When Y3Ir2 in P4/mbm, #127 is calculated with r²SCAN, the volume is 22.8 Å³ per atom.
We ran r²SCAN on MnVF4 in Cmmm, #65 and found that its volume is 12.7 Å³ per atom.
We ran PBE on NaAuO2 in C2/m and found that its volume is 14.2 Å³ per atom.
We ran r²SCAN on Rh2B in Pnma, #62 and found that its volume is 11.5 Å³ per atom.
We ran r2SCAN+U on Na2FeGaO4 in R-3m and found that its volume is 10.4 Å³ per atom.
When CsSrScBr6 in I-4, #82 is calculated with r2SCAN+rVV10, the volume is 37.6 Å³ per atom.
When K4MgCr2F11 in P4/mmm, #123 is calculated with r2SCAN+U, the volume is 14.6 Å³ per atom.
When KAlF4 in P2/c, #13 is calculated with r²SCAN, the volume is 14.4 Å³ per atom. Experiment gives KAlF4 (P4/mbm) a volume of 13.05 Å³/atom (diffraction).
When ordered W0.5Mo0.5Te2 in P-6m2, #187 is calculated with r2SCAN+rVV10, the volume is 25.7 Å³ per atom.
When Co2ICl3 in C2 is calculated with r2SCAN+U+rVV10, the volume is 27.9 Å³ per atom.
We ran PBE on MgCuAl2 in Cmcm and found that its volume is 16.6 Å³ per atom. Measurements on it find a volume of 16.55 Å³/atom (diffraction).
When TaI3Br in Pm, #6 is calculated with r2SCAN+rVV10, the volume is 34.9 Å³ per atom.
When Ca2Fe2RuO8 in C2, #5 is calculated with r²SCAN, the volume is 12.2 Å³ per atom.
When CsMnScTe3 in Cmcm, #63 is calculated with r2SCAN+rVV10, the volume is 33.9 Å³ per atom.
We ran r2SCAN+rVV10 on TlAlTe2 in C2/m, #12 and found that its volume is 32.9 Å³ per atom.
When PrPd4Zn2 in I4/mmm, #139 is calculated with r²SCAN, the volume is 17.0 Å³ per atom.